Calculated properties

Formula & Symmetry & System & experiment & Functional & Remark & Result \\
\hline
Ba2MnS3 & Pnma & Al substituting for Mn, 25% Al & - & HSE06 & not the ground state; doubtful: the moment doesn't fit the electron count, so bands are partly filled on this k-mesh & calculated widest gap near the Fermi level 1.891 eV; calculated gap between filled and empty levels 0.000 eV; net spin moment of the cell 15 μB; largest spin moment on one atom 4.422 μB \\
AgNCO & P21/m & - & - & HSE06+D3(BJ) & - & calculated widest gap near the Fermi level 4.470 eV; calculated gap between filled and empty levels 4.470 eV \\
trigonal Mg$_2$BeCd$_3$Te$_6$ & P3m1, trigonal & - & - & r²SCAN & - & calculated widest gap near the Fermi level 1.636 eV; calculated gap between filled and empty levels 1.636 eV \\
MgMn2Cl6 & C2/m & - & - & LDA & not the ground state & calculated widest gap near the Fermi level 1.844 eV; calculated gap between filled and empty levels 1.844 eV \\
massicot (plumbous oxide) & - & Ta on the Pb site, 1/16 substitution & undoped PbO (massicot (β), Pbcm): band gap = 2.8 eV (approximate value) & HSE06 & - & calculated widest gap near the Fermi level 1.413 eV; calculated gap between filled and empty levels 0.000 eV \\
rhombohedral Ba$_3$NiO$_4$ & R-3c, rhombohedral & F on the O site (next to 6 Ba), 1/16 substitution & - & AM05 & doubtful & calculated widest gap near the Fermi level 1.001 eV \\
tetragonal ordered Cd$_{0.5}$Zn$_{0.5}$Se & I-42d, tetragonal & S on the Se site, 1/16 substitution & undoped Cd0.5Zn0.5Se (alloy, F-43m): band gap = 2.1 eV (experimental value quoted from Adachi's 2009 compilation) & GGA-PBEsol & - & calculated widest gap near the Fermi level 0.812 eV; calculated gap between filled and empty levels 0.812 eV \\
monoclinic ordered Ga$_{0.4}$Al$_{0.6}$P & Cm, monoclinic & Si on the P site (site 5 of 5), 1/15 substitution & - & HSE06 & - & calculated widest gap near the Fermi level 1.730 eV; calculated gap between filled and empty levels 0.000 eV \\